Simulation summary

MgBa$_2$S$_2$Br$_2$ (space group I4/mmm) | r²SCAN | lowest zone-centre optic mode frequency (negative when imaginary): 53.26 cm⁻¹ | mean electronic dielectric constant ε$_∞$: 3.957 | directionally averaged long-wavelength refractive index: 1.989 | refractive index difference n$_e$ − n$_o$: -0.024
CsRbK2ZnAs2 (space group R3m) | HSE | electron band mass: 0.26 m_e
In$_3$Ag$_2$Ir (space group P2/m) | GGA-PBEsol | average DOS within approximately ±0.2 eV of the Fermi level: 0.409 states/eV per atom | VRH shear modulus G: 24.23 GPa | E$_{VRH}$: 67.57 GPa | isotropic Poisson ratio (VRH): 0.394 | aggregate compressional wave velocity V$_P$: 3.517 km/s | v$_t$ (polycrystal): 1.470 km/s
rhombohedral KNbO3 (space group R3m) | r²SCAN | lattice parameter a: 5.680 Å | c-axis lattice parameter: 6.984 Å | calculated density: 4.595 g/cm3 | mean nearest-neighbour distance: 2.067 Å | shortest center-to-vertex distance in the K coordination polyhedron: 2.763 Å | maximum first-shell bond length around potassium: 2.934 Å; vs measured: KNbO3 (Amm2): density = 4.64 g/cm³ (298 K)
Cd$_2$YCa (space group Fm-3m) | r2SCAN+SOC | average DOS within approximately ±0.2 eV of the Fermi level: 0.553 states/eV per atom | average v$_F$: 6.019 10⁵ m/s
CoSr2I6 (space group C2/m) | r2SCAN+rVV10 | net magnetic moment μ: 0.3 μB/atom
Zn$_4$Au$_4$CdMgBa$_2$ (space group C2/m), in the unit cell of Ba$_2$MgInAu$_4$Zn$_4$ | GGA-PBEsol | average DOS within approximately ±0.4 eV of the Fermi level: 0.445 states/eV per atom
In$_2$SrO$_4$ (space group Pnma), +1.6% (001) biaxial strain, out-of-plane dimension fixed | GGA-PBEsol | strain-induced change in total energy: 6.503 meV per atom | mean biaxial stress (tension positive): 4.750 GPa
Ga$_2$In$_4$P$_3$As$_3$ (space group P3m1) | r²SCAN | lattice parameter a: 4.142 Å | c-axis lattice parameter: 20.35 Å | calculated density: 5.032 g/cm3 | mean nearest-neighbour distance: 2.488 Å
Sb$_2$Te$_2$O$_7$ (space group C2/m) | HSE (remark: doubtful) | hole conductivity effective mass (directional harmonic mean): 1.215 m_e
stannite ZnAg$_2$SiS$_4$ | WC | E$_{form}$: -0.5 eV per atom
PdTa$_2$ (space group I4/mcm), in the unit cell of Ta$_2$Ni | HSE12 | average DOS within approximately ±0.2 eV of the Fermi level: 0.623 states/eV per atom
Ga$_2$IrRhBa (space group I-4m2) | PET-OMat-S (machine-learned potential) | K$_0$: 53 GPa
Ga2SeTe2 (space group Imm2) | PET-MAD-S 1.6 (machine-learned potential) | K$_0$: 26 GPa; vs measured: Ga2SeTe2 (defect zincblende, semi-periodic 2D vacancy structures, F-43m): bulk modulus = 40.5 GPa (powder, 300 K, high-pressure X-ray diffraction in diamond anvil cell)
Al$_3$ScN$_4$ (space group P3m1), -1% equibiaxial strain in (0001) | PET-MAD-S 1.6 (machine-learned potential) | volume per atom: 11 Å³/atom
CoLaBN (space group P4/nmm) | GGA-PBEsol | elastic stiffness constant C$_{44}$: 70.18 GPa | isotropic Poisson ratio (VRH): 0.307 | aggregate compressional wave velocity V$_P$: 6.183 km/s | v$_t$ (polycrystal): 3.263 km/s | Debye temperature Θ$_D$ from the average sound velocity: 468.5 K